Zn2RhMgO6 (R3, #146), at 5 GPa | PET-OMat-S (machine-learned potential) | atomic volume 10.4 Å³/atom
MoPO5 (C2/c, #15), at 6 GPa | PBEsol | maximum spin magnetic moment on a single atom 0.812 μB
TiMnAgS4 (Imma, #74), +3% biaxial strain in the (001) plane, other dimensions held | r²SCAN | magnetic moment 0.00 μB per atom
Ni2VZrGe4 (P4mm, #99) | r²SCAN | formation energy per atom -0.40 eV atom⁻¹
lead metaniobate (Pmma, #51) | HSE06+BSE | ground-state direct-exciton binding energy 0.394 eV | reflectance at 589 nm 19.75 % | index of refraction at 589 nm 2.600 [observed: PbNb2O6 (phase not stated): refractive index 2.4 (at 671 nm, least principal value)]
Ga2InBN4 (P-4m2, #115) | MS1 | atomic volume 10.8 Å³/atom
C4Cl3CoO4Si (R3) | rev-vdW-DF2 | electron effective mass 4.68 mₑ
ordered GaP0.6As0.4 (C2, #5), -3% biaxial strain in the (010) plane, other dimensions held | LDA | electron effective mass 0.30 mₑ
CuPt7 (Fm-3m, #225), -2% uniaxial strain along [111] | PBEsol | calculated energy gap 0.00 eV
Al5IrTa2 (C2/m, #12), +2.4% uniaxial strain along [010] | r²SCAN | electronic density of states near the Fermi level (within about 0.2 eV) 0.499 states/eV per atom | E_strained − E_unstrained 6.097 meV atom⁻¹ | uniaxial stress (tension positive) 5.045 GPa
MnCd3Te4 (R3m, #160), spins ferromagnetic | TASK | maximum spin magnetic moment on a single atom 4.566 μB
AcLi2NaP2 (P-3m1, #164), +0.8% uniaxial strain along [0001] | PBEsol | atomic volume 19.9 Å³/atom
CrTa3Zr2 (R-3m, #166) | PBEsol+DMFT | long-time d-shell moment in the paramagnet (maximum over sites) 0.638 μB | maximum equal-time d-shell moment 2.044 μB | quasiparticle mass enhancement 1.159
Ag2GeSiTe4 (Fmm2) | OFR2 (remark: doubtful: the gap is so narrow that the bands may be crossed or inverted) | calculated energy gap 0.06 eV
BaHfPb2O6 (P4mm) | r²SCAN | atomic volume 15.0 Å³/atom
B19 PtV, +1.2% uniaxial strain along [100] | r²SCAN | a 4.435 Å | unit cell dimension b 2.678 Å | c-axis length 4.759 Å | mass per unit volume 14.45 g/cm³ | average nearest-neighbor distance ⟨dNN⟩ 2.678 Å | shortest Pt–neighbor distance in the first coordination shell 2.678 Å [observed: PtV (Pmma): a = 4.413, b = 2.693, c = 4.767 Å (X-ray powder diffraction, on the paper's own axes)]
argon (R-3m, #166), at 2 GPa | r²SCAN+D3(BJ) | atomic volume 28.8 Å³/atom
CuPtCo2 (P4mm, #99) | HISS | calculated energy gap 0.00 eV
C10H16N4O4 (P21/c), at 3 GPa | r²SCAN+D3(BJ) | atomic volume 8.1 Å³/atom [observed: C10H16N4O4 (P21/c) at ambient pressure: volume 9.47 Å³/atom (100 K, diffraction)]
Mg2Cd4SeTe5 (Cm, #8) | r²SCAN | orientationally averaged effective hole mass (harmonic average) 0.292 mₑ
SiSe2 (C2221) | HSE06 | atomic volume 28.9 Å³/atom [observed: SiSe2 (Ibam): volume 28.25 Å³/atom (diffraction)]
PtCoAs (P4/nmm, #129) | r²SCAN-L | formation energy per atom -0.12 eV atom⁻¹
C2H5O3Re (P21/c, #14), at 1.5 GPa | r²SCAN+D3(BJ) | calculated min. direct gap 3.955 eV
C2H7ClN4O5 (P21/c), at 6 GPa | HSE06+D3(BJ) | atomic volume 7.8 Å³/atom
rutile tungsten dioxide | SCAN | atomic volume 11.0 Å³/atom [observed: WO2 (P21/c): volume 11.09 Å³/atom (diffraction)]
Sn2TiLiO6 (I4/m, #87) | HSE06 | calculated energy gap 0.00 eV
Sc4In3N7 (I4mm) | HSE06 | formation energy per atom -1.09 eV atom⁻¹
Ni2LaGe (Cmcm, #63), -1.6% biaxial strain in the (001) plane | r²SCAN | electronic density of states near the Fermi level (within about 0.2 eV) 0.729 states/eV per atom | E_strained − E_unstrained 4.086 meV atom⁻¹ | mean in-plane stress σ∥ (positive = tensile) -2.368 GPa
Ga2AlP3 (Cm), -1% biaxial strain in the (010) plane | GFN1-xTB (tight binding) | atomic volume 21.8 Å³/atom
MnCaCl6 (R-3, #148) | PBEsol | atomic volume 23.1 Å³/atom
Ge2S3Se, sheet, on the lattice of Sn2S3Se | HSE06 | calculated min. direct gap 1.368 eV | orientationally averaged effective hole mass (harmonic average) 0.330 mₑ
aluminum arsenate (C2221, #20), -2% biaxial strain in the (001) plane | LDA | calculated min. direct gap 4.057 eV